Calculated properties

In2Al5GaTe4S4 (space group Cm)
functional: HSE06+D3
lattice constant a: 34.36 Å
lattice constant b: 3.872 Å
lattice constant c: 6.704 Å
density: 4.073 g/cm³
mean distance to the nearest neighbour: 2.515 Å
β of the conventional cell: 101.2 °

Hf4Se7Te (space group P3m1)
functional: r²SCAN+D3(BJ)
lattice constant a: 3.774 Å
lattice constant c: 25.17 Å
density: 7.457 g/cm³
mean distance to the nearest neighbour: 2.684 Å
shortest distance from Se to its first shell of neighbours: 2.646 Å
longest distance from Se to its first shell of neighbours: 2.675 Å

ZnRuBa2O6 (space group Fm-3m, #225)
functional: r²SCAN
remark: not the ground state
lattice constant a: 8.068 Å
density: 6.794 g/cm³
mean distance to the nearest neighbour: 2.131 Å

C12H12N2Te2 (space group P-1, #2)
functional: r²SCAN+D3(BJ)
lattice constant a: 6.706 Å
lattice constant b: 7.487 Å
lattice constant c: 7.691 Å
density: 2.310 g/cm³
mean distance to the nearest neighbour: 1.218 Å
shortest distance from C to its first shell of neighbours: 1.082 Å

ZnCdMg2O4 (space group Pm, #6), under uniaxial strain of +1.6% in the [100] direction
functional: PBEsol
lattice constant a: 5.405 Å
lattice constant b: 3.313 Å
lattice constant c: 5.781 Å
density: 4.658 g/cm³
mean distance to the nearest neighbour: 1.993 Å
shortest distance from Mg to its first shell of neighbours: 1.933 Å

Ge7Si2C (space group R3m, #160)
functional: r²SCAN
lattice constant a: 3.833 Å
lattice constant c: 47.17 Å
density: 4.785 g/cm³
mean distance to the nearest neighbour: 2.296 Å
shortest distance from Ge to its first shell of neighbours: 2.003 Å
longest distance from Ge to its first shell of neighbours: 2.438 Å

1T-palladium diselenide, under uniaxial strain of +1.2% in the [0001] direction
functional: r²SCAN
lattice constant a: 3.751 Å
lattice constant c: 5.092 Å
density: 7.075 g/cm³
mean distance to the nearest neighbour: 2.526 Å
shortest distance from Se to its first shell of neighbours: 2.526 Å
longest distance from Se to its first shell of neighbours: 2.526 Å
measured: unstrained PdSe2 (distorted pyrite-type orthorhombic, Pbca): density 6.77 g/cm³

ZrCuP2 (space group P4/nmm, #129)
functional: r²SCAN
lattice constant a: 3.597 Å
lattice constant c: 9.318 Å
density: 5.969 g/cm³
mean distance to the nearest neighbour: 2.516 Å

Zr4Ti4CuAg3 (space group Cm), +3% biaxial strain in the (010) plane
functional: r²SCAN
lattice constant a: 9.106 Å
lattice constant b: 8.524 Å
lattice constant c: 6.348 Å
density: 6.812 g/cm³
mean distance to the nearest neighbour: 2.804 Å
shortest distance from Zr to its first shell of neighbours: 2.916 Å

Cu2Ni5V (space group I4/mmm, #139)
functional: r²SCAN
lattice constant a: 3.556 Å
lattice constant c: 13.79 Å
density: 8.975 g/cm³
mean distance to the nearest neighbour: 2.460 Å
shortest distance from Ni to its first shell of neighbours: 2.451 Å
longest distance from Ni to its first shell of neighbours: 2.518 Å

In5SbAs4 (space group I4/mmm), at 1 GPa
functional: r²SCAN
lattice constant a: 4.064 Å
lattice constant c: 28.75 Å
density: 6.965 g/cm³
mean distance to the nearest neighbour: 2.814 Å
shortest distance from Sb to its first shell of neighbours: 2.873 Å
longest distance from Sb to its first shell of neighbours: 3.019 Å

ErTi2Ga4 (space group I4/mmm)
functional: PBEsol
lattice constant a: 6.677 Å
lattice constant c: 5.366 Å
density: 7.522 g/cm³
mean distance to the nearest neighbour: 2.683 Å
shortest distance from Er to its first shell of neighbours: 2.855 Å
longest distance from Er to its first shell of neighbours: 2.855 Å
measured: a = 6.706, c = 5.47 Å (diffraction), density 7.32 g/cm³ (YbMo2Al4 type, X-ray density, powder diffraction)

Al5NiRu4 (space group C2/m, #12)
functional: r²SCAN
lattice constant a: 12.57 Å
lattice constant b: 4.188 Å
lattice constant c: 5.122 Å
density: 7.655 g/cm³
mean distance to the nearest neighbour: 2.534 Å
β of the conventional cell: 105.9 °

Sn2Au2CuAg (space group Immm, #71), under uniaxial strain of -1% in the [100] direction
functional: r²SCAN
lattice constant a: 3.993 Å
lattice constant b: 4.233 Å
lattice constant c: 13.61 Å
density: 11.58 g/cm³
mean distance to the nearest neighbour: 2.746 Å
shortest distance from Cu to its first shell of neighbours: 2.723 Å

FeSbSe (space group P21/c, #14), biaxial ε_∥ = -2.4%, (001) plane
functional: r²SCAN
lattice constant a: 6.053 Å
lattice constant b: 5.950 Å
lattice constant c: 6.238 Å
density: 8.217 g/cm³
mean distance to the nearest neighbour: 2.355 Å
shortest distance from Fe to its first shell of neighbours: 2.288 Å
measured: unstrained FeSbSe (arsenopyrite type, P21/c): density 7.65 g/cm³ (298 K, X-ray density)

NbTa5 (space group P-3m1, #164), under uniaxial strain of -1.5% in the [0001] direction
functional: r²SCAN
lattice constant a: 4.707 Å
lattice constant c: 5.629 Å
density: 15.34 g/cm³
mean distance to the nearest neighbour: 2.805 Å
shortest distance from Nb to its first shell of neighbours: 2.815 Å
longest distance from Nb to its first shell of neighbours: 2.865 Å

PdCoSrO6 (space group P-31m, #162), under uniaxial strain of +2% in the [0001] direction
functional: r²SCAN
lattice constant a: 4.975 Å
lattice constant c: 11.09 Å
density: 4.877 g/cm³
mean distance to the nearest neighbour: 1.963 Å
shortest distance from Co to its first shell of neighbours: 1.844 Å
longest distance from Co to its first shell of neighbours: 1.844 Å

Ti4PbZnN2 (space group P-6m2, #187), biaxial ε_∥ = -0.8%, (0001) plane
functional: r²SCAN
lattice constant a: 3.074 Å
lattice constant c: 13.59 Å
density: 7.344 g/cm³
mean distance to the nearest neighbour: 2.290 Å
shortest distance from Ti to its first shell of neighbours: 2.079 Å
longest distance from Ti to its first shell of neighbours: 2.103 Å

Sb4Se3 (space group R-3m), +1.5% biaxial strain in the (0001) plane
functional: rev-vdW-DF2
lattice constant a: 4.229 Å
lattice constant c: 38.70 Å
density: 6.018 g/cm³
mean distance to the nearest neighbour: 2.900 Å
shortest distance from Sb to its first shell of neighbours: 2.861 Å
longest distance from Sb to its first shell of neighbours: 3.026 Å

C8H26Al2N4 (space group P-1), +1% biaxial strain in the (001) plane
functional: HSE06+D3
lattice constant a: 6.135 Å
lattice constant b: 6.901 Å
lattice constant c: 8.505 Å
density: 1.151 g/cm³
mean distance to the nearest neighbour: 1.180 Å
shortest distance from C to its first shell of neighbours: 1.091 Å

indium orthovanadate-V, biaxial ε_∥ = -1%, (100) plane
functional: r²SCAN
lattice constant a: 4.790 Å
lattice constant b: 5.579 Å
lattice constant c: 4.903 Å
density: 5.828 g/cm³
mean distance to the nearest neighbour: 1.836 Å
shortest distance from In to its first shell of neighbours: 2.082 Å
measured: unstrained InVO4 (phase not stated): density 4.61 g/cm³ (crystalline phase)

HfTiO4 (space group P-421m), +1.6% biaxial strain in the (001) plane
functional: PBEsol
lattice constant a: 4.779 Å
lattice constant c: 6.093 Å
density: 6.931 g/cm³
mean distance to the nearest neighbour: 1.969 Å
shortest distance from Ti to its first shell of neighbours: 1.932 Å
longest distance from Ti to its first shell of neighbours: 2.046 Å
measured: unstrained HfTiO4 (Pbcn): density 7.21 g/cm³

Cu2SiSe3 (space group Cc, #9), biaxial ε_∥ = +0.75%, (010) plane
functional: r²SCAN
lattice constant a: 6.727 Å
lattice constant b: 11.67 Å
lattice constant c: 6.728 Å
density: 5.198 g/cm³
mean distance to the nearest neighbour: 2.326 Å
shortest distance from Si to its first shell of neighbours: 2.263 Å
measured: Cu2SiSe3 (Cc): a = 6.669, b = 11.797, c = 6.633 Å (single crystal, single-crystal X-ray diffraction, on the paper's own axes); unstrained Cu2SiSe3 (β, monoclinic, Cc): density 5.15 g/cm³

Mg2CdHgTe4 (space group I-4), +3% biaxial strain in the (001) plane
functional: HSE06
lattice constant a: 6.696 Å
lattice constant c: 12.54 Å
density: 5.152 g/cm³
mean distance to the nearest neighbour: 2.827 Å
shortest distance from Mg to its first shell of neighbours: 2.815 Å
longest distance from Mg to its first shell of neighbours: 2.817 Å

Pb2CdZnSe4 (space group Pmmm)
functional: r²SCAN
lattice constant a: 4.139 Å
lattice constant b: 5.878 Å
lattice constant c: 8.357 Å
density: 7.416 g/cm³
mean distance to the nearest neighbour: 2.891 Å

krypton (space group P63/mmc, #194), 8 GPa
functional: HSE06+D3
lattice constant a: 3.450 Å
lattice constant c: 5.634 Å
density: 4.793 g/cm³
mean distance to the nearest neighbour: 3.450 Å
shortest distance from Kr to its first shell of neighbours: 3.450 Å
longest distance from Kr to its first shell of neighbours: 3.450 Å
measured: Kr (P63/mmc): a = 4 Å (film, 26 K); Kr (fcc, Fm-3m) at ambient pressure: density 3 g/cm³ (85 K, X-ray)

Ge7C (space group P-43m), -1.6% biaxial strain in the (111) plane
functional: r²SCAN
lattice constant a: 5.363 Å
density: 5.604 g/cm³
mean distance to the nearest neighbour: 2.209 Å
shortest distance from Ge to its first shell of neighbours: 2.090 Å
longest distance from Ge to its first shell of neighbours: 2.423 Å
strain normal to the (111) plane: 0.669 %

MoS2 (space group R-3m)
functional: r²SCAN+rVV10
lattice constant a: 3.194 Å
lattice constant c: 19.93 Å
density: 4.529 g/cm³
mean distance to the nearest neighbour: 2.418 Å
measured: MoS2 (molybdenite, P63/mmc): density 5.06 g/cm³

C4H4N8O2 (space group P21/c, #14)
functional: r²SCAN+D3(BJ)
lattice constant a: 7.606 Å
lattice constant b: 6.304 Å
lattice constant c: 7.722 Å
density: 1.844 g/cm³
mean distance to the nearest neighbour: 1.169 Å
β of the conventional cell: 107.5 °
measured: a = 7.581, b = 6.325, c = 7.891 Å (single crystal, 153 K, single-crystal X-ray diffraction, on the paper's own axes)

In2Ce2La (space group Imm2, #44)
functional: PBEsol
lattice constant a: 4.668 Å
lattice constant b: 7.374 Å
lattice constant c: 8.304 Å
density: 7.538 g/cm³
mean distance to the nearest neighbour: 2.944 Å
shortest distance from La to its first shell of neighbours: 3.194 Å

carbon dioxide (space group Pa-3, #205)
functional: HSE06+D3
lattice constant a: 5.680 Å
density: 1.595 g/cm³
mean distance to the nearest neighbour: 1.162 Å
measured: a = 5.64 Å (cubic), density 1560 kg/m³ (dry ice)

AlW3 (space group Immm)
functional: r²SCAN
lattice constant a: 3.199 Å
lattice constant b: 4.433 Å
lattice constant c: 8.793 Å
density: 15.41 g/cm³
mean distance to the nearest neighbour: 2.678 Å